First-principles data

LDA predicts that a (11-20) film of KCuCl2 (about 10 Å thick (on the ordered crystal's own axes), with Cs for the outermost K) has an ionisation energy of 5.2 eV. r2SCAN gives the (010) face of Ba₂GeNAs (space group P2₁/m) (10.4 Å thin film) an ionisation energy of 2.9 eV. HSEsol predicts that the (100) surface of CsNaPo (space group P4/nmm) (5.4 Å film) has an ionisation energy of 3.4 eV. HLE16 gives a sheet of MgGeF4 (space group P1) (2 layers) an ionisation energy of 8.3 eV. rev-vdW-DF2 gives the (100) face of ordered In₀.₂Al₀.₈Sb (space group I4̄m2) (6.6 Å thin film) an ionisation energy of 4.9 eV. GAM gives the (101̄0) face of Zn₆S₅Se (space group P31m) (5.7 Å thin film) an ionisation energy of 6.2 eV. PBEsol gives the (112̄0) face of ordered AlAs₀.₅Sb₀.₅ (space group P3m1) (10.4 Å thin film) an ionisation energy of 5.0 eV. PBEsol gives the (11-20) surface of YScAl2N4 (space group R3m) (4.7 Å film) (remark: doubtful: the cell isn't fully relaxed) an ionisation energy of 3.8 eV. r2SCAN gives the (001) surface of In2VO5 (space group Cmcm) (10.3 Å film) an ionisation energy of 5.1 eV. HSE06 predicts that the (101̄0) face of SnPb₅S₄Se₂ (space group P3̄m1) (10.9 Å thin film) has an ionisation energy of 5.0 eV. r²SCAN+D3(BJ)-ATM predicts that the (010) face of Zn₄CdS₂Te₃ (space group Cm) (8.3 Å thin film) has an ionisation energy of 5.8 eV. r2SCAN gives the (110) face of In₂Cs₂As₂O (space group C2/m) (12.1 Å thin film) an ionisation energy of 3.4 eV. PBEsol predicts that the (110) surface of K2LiInAs2 (space group Cmce) (9.9 Å film) has an ionisation energy of 3.6 eV. HSE06 predicts that the (101̄0) face of CsH (space group P6₃/mmc) (7.4 Å thin film) has an ionisation energy of 2.8 eV. HSE06 gives the (010) surface of Cd3Hg2Se2Te3 (space group Cm) (9.0 Å film) an ionisation energy of 5.8 eV. PBEsol+D3(BJ) gives the (110) surface of SrCaGe (space group F-43m) (10.4 Å film) an ionisation energy of 2.3 eV. PBEsol predicts that the (100) face of ordered Si₀.₅Ge₀.₅ (space group C2) (slab thickness 3.5 Å, H-passivated) has an ionisation energy of 5.9 eV. HSEsol gives a slab model of the (001) surface of ScYSb₂ (around 8 Å thick, {110} surface in the parent cubic setting, substitutional As on the outermost Sb sites) an ionisation energy of 3.9 eV. mTASK predicts that the (101̄0) face of AlIn₅As₆ (space group P31m) (6.4 Å thin film) has an ionisation energy of 5.3 eV. HSE12s predicts that a two-dimensional (2D) nanosheet of MnS₆F₂ (space group C2/m) (N = 2 layers) (remark: not the ground state) has an ionisation energy of 6.4 eV. r2SCAN gives the (101̄0) face of Ge₂Si (space group P3̄m1) (slab thickness 6.8 Å, H-passivated) an ionisation energy of 4.9 eV. rMS-RPBEl gives the (11-20) surface of Hg3S2Se (space group P3m1) (8.4 Å film) (remark: doubtful: the cells may differ in a second way, such as a distortion that only some of them made, so their differences needn't come from the stated change) an ionisation energy of 5.4 eV. HSE06 predicts that the (101) face of ordered Li₂S₀.₅Se₀.₅ (space group P4/mmm) (16.7 Å thin film) has an ionisation energy of 5.1 eV. N12-SX gives the (10-11) surface of CaAg2S2 (space group P-3m1) (9.5 Å film) an ionisation energy of 5.0 eV. PBEsol predicts that the (112̄0) face of Ca₂RaAs₂ (space group P3̄m1) (7.3 Å thin film) has an ionisation energy of 3.6 eV. LDA predicts that the (110) face of ordered AgCl₀.₅Br₀.₅ (space group I4̄2d) (10.6 Å thin film) has an ionisation energy of 6.5 eV. PBEsol predicts that the (110) face of ZnCN₂ (space group I4̄2d) (12.4 Å thin film) has an ionisation energy of 6.2 eV. HSE12 gives the (100) surface of CdZn4SSe4 (space group I-4m2) (6.0 Å film) an ionisation energy of 6.3 eV. HISS gives the (001) face of scheelite-type VScO₄ (5.3 Å thin film) an ionisation energy of 9.7 eV. EV93 gives the (010) face of InCdAgS₃ (space group Cm) (4.1 Å thin film) an ionisation energy of 5.3 eV. r2SCAN gives the (100) face of SnCu₂S₃ (space group Cmc2₁) (5.7 Å thin film) an ionisation energy of 5.5 eV. As measured, SnCu2S3 (Cc) has an ionisation energy of 5.18 eV (powder, photoemission yield spectroscopy). N12 predicts that the (100) face of Al₂CuAgTe₄ (space group I4̄2m) (9.1 Å thin film) has an ionisation energy of 4.8 eV.